Calculated properties

With r2SCAN+U, we obtain for Li3NiCoMnO6 in C2 a Ni spin magnetic moment m_s of 1.67 μ_B and a Mn spin magnetic moment m_s of 2.66 μ_B.

With BLYP, we obtain for chalcopyrite cadmium silicon arsenide an atomic volume of 26.2 Å^3/atom.

Experiment gives CoZrSb (F-43m) a Debye temperature of 399 K (from elastic constants, from measured speeds of sound). Calculations on half-Heusler CoZrSb in No. 216 with B3LYP yield a Debye temperature T_D of 392 K.

Experiment gives Ni2Mo3O8 (P63mc) an ordered moment of 1.47 μB (hexagonal, polar honeycomb M2Mo3O8 type, single crystal, for Ni, 2 K, single-crystal neutron diffraction). With AM05, we obtain for Ni2Mo3O8 (nickel molybdenum oxide) in No. 186 a Ni spin magnetic moment m_s of 1.34 μ_B.

As measured, Ni2MnGa (Fm-3m) has a formation enthalpy of -119.2 kJ/mol (298 K, direct reaction calorimetry). Calculations on the Ni-Mn-Ga compound Ni2MnGa in No. 225 with OFR2 yield a ΔH_f of -0.30 eV/atom.

Experimentally, CoPdO2 (R-3m) has a = 2.831, c = 17.746 Å (delafossite 3R, hexagonal setting, powder X-ray diffraction). Calculations on delafossite CoPdO2 in R-3m with HSEsol yield a lattice parameter along the a axis of 2.798 angstrom and a c lattice constant of 17.470 angstrom.

Measurements on CoHf (Pm-3m) find a volume of 15.84 Å³/atom (diffraction). Calculations on B2 CoHf with PBE0 yield an atomic volume of 16.5 Å^3/atom.

Experimentally, MgCr2O4 (Fd-3m) has a band gap of 3.47 eV (nanostructure, UV-vis absorbance). Calculations on spinel magnesium chromite with r2SCAN0 yield a computed energy gap of 6.33 eV.

Experimentally, CrBr3 (R-3) has a highest zone-centre phonon of 278 cm⁻¹ (rhombohedral BiI3 type, single crystal, Raman spectroscopy). With DFT-PBEsol, we obtain for CrBr3 in R-3 (remark: without LO-TO splitting) a highest-frequency Γ mode without LO–TO splitting of 302 cm-1.

In experiments on InCl (P213), a = 12.373 Å (β (yellow, cubic)). With AM05, we obtain for yellow indium(I) chloride a lattice parameter along the a axis of 12.275 angstrom.

In experiments on Tl2SeO4 (Pnma), the formation enthalpy is -151 kcal/mol (298 K). With vdW-DF-cx, we obtain for Tl2SeO4 in Pnma a ΔH_f of -0.83 eV/atom.

When Co2B (I4/mcm) is measured, a = 4.997, c = 4.213 Å (tetragonal I4/mcm, 0 K). Calculations on dicobalt boride (Co2B) in No. 140 with B3LYP yield a lattice parameter along the a axis of 4.952 angstrom and a c lattice constant of 4.380 angstrom.

As measured, CuTe (Pmmn) has a formation enthalpy of -6 kcal/mol (298 K). With r2SCAN+D3, we obtain for vulcanite copper monotelluride in No. 59 a ΔH_f of -0.05 eV/atom.

As measured, RhTi (P4/mmm) has a volume of 14.95 Å³/atom (diffraction). Calculations on L10 RhTi with HSEsol yield an atomic volume of 14.2 Å^3/atom.

Calculations on the Mn-Ga compound MnGa4 in No. 229 with DFT (r2SCAN) (remark: in its own antiferromagnetic order) yield a net magnetization of 0.00 μB/atom.

In the lab, Bi12SiO20 (I23) shows a bulk modulus of 63 GPa (powder, synchrotron X-ray diffraction under pressure). With revPBE, we obtain for sillenite bismuth silicon oxide an incompressibility of 40 GPa.

Calculations on orthorhombic OsB2 in Pmmn with DFT (r2SCAN) yield a ΔH_f of -0.23 eV/atom.

As measured, ZrAl3 (I4/mmm) has a volume of 17.34 Å³/atom (diffraction). With MS2, we obtain for D023 ZrAl3 in I4/mmm an atomic volume of 17.2 Å^3/atom.

Experiment gives ErFeO3 (Pnma) a band gap of 2.1 eV (nanostructure). Calculations on orthorhombic erbium orthoferrite with hybrid DFT (HSE06) (remark: 4f levels left out) yield a computed energy gap of 3.66 eV.

Experiment gives Ni3P (I-4) a = 8.94, c = 4.4 Å (Fe3P type). With DFT-PBE, we obtain for trinickel phosphide (Ni3P) in No. 82 a lattice parameter along the a axis of 8.957 angstrom and a c lattice constant of 4.382 angstrom.

Calculations on erlichmanite (osmium disulfide) with PBE0 yield a computed smallest direct band-gap energy E_g,dir of 2.21 eV.

As measured, BAs (F-43m) has a C44 of 173 GPa (single crystal, 295 K, picosecond interferometry). Calculations on cubic BAs in F-43m with MS2 yield a second-order elastic constant C33 of 300 GPa, a second-order elastic constant C44 of 165 GPa and a second-order elastic constant C66 of 165 GPa.

Experimentally, CoTiO3 (R-3) has a volume of 10.31 Å³/atom (diffraction). Calculations on cobalt titanate (CoTiO3) in No. 148 with BEEF-vdW yield an atomic volume of 10.6 Å^3/atom.

Measurements on Pd2TiIn (Fm-3m) find a = 6.365 Å. With r2SCANh, we obtain for the Pd-Ti-In compound Pd2TiIn in No. 225 a lattice parameter along the a axis of 6.392 angstrom.

Measurements on ZnSe (F-43m) find a formation enthalpy of -39.1 kcal/mol (stilleite, 298 K). Calculations on cubic zinc selenide with r2SCANh yield a ΔH_f of -0.91 eV/atom.

Experiment gives YTaO4 (P2/c) an optical gap of 5.1 eV (at an unstated temperature, from absorption and luminescence, on a powder). With HSEsol, we obtain for M'-yttrium tantalate a computed energy gap of 5.69 eV.

As measured, Ca2CuO3 (Immm) has a Debye temperature of 513 K (polycrystal, calorimetric, heat capacity fit). With AM05, we obtain for dicalcium cuprate (Ca2CuO3) in No. 71 a compressional wave velocity v_p of 6.92 km/s, a speed of sound (shear) of 3.91 km/s and a Debye temperature T_D of 549 K.

Calculations on TbMnO3 in Pnma (on the r2SCAN+D3 structure) with hybrid DFT (HSE06) (remark: on the structure from r²SCAN+D3, of the electrons alone, at long wavelengths) yield an index of refraction (n) of 2.22 and a birefringence δ of 0.0929.

Experimentally, Sn2P2Se6 (P21/c) has a band gap of 1.73 eV (single crystal). Calculations on tin selenohypodiphosphate (Sn2P2Se6) in No. 14 (based on the r²SCAN-rVV10 crystal structure) with B3LYP (remark: it relaxed far from the starting structure) yield a computed energy gap of 2.23 eV.

In the lab, UAl3 (Pm-3m) shows a formation enthalpy of -27.3 kcal/mol (298 K). With BEEF-vdW, we obtain for UAl3 in Pm-3m a ΔH_f of -0.23 eV/atom.

With r2SCAN-L, we obtain for Tl2Hg3Te4 (thallium mercury telluride) in No. 15 a ΔH_f of -0.24 eV/atom.

Measurements on Fe2TiO4 (phase not stated) find an ordered moment of 4.2 μB (for Fe, 4.2 K). Calculations on Fe2TiO4 in Imma with hybrid DFT (HSE06) yield a Fe spin magnetic moment m_s of 3.44 μ_B.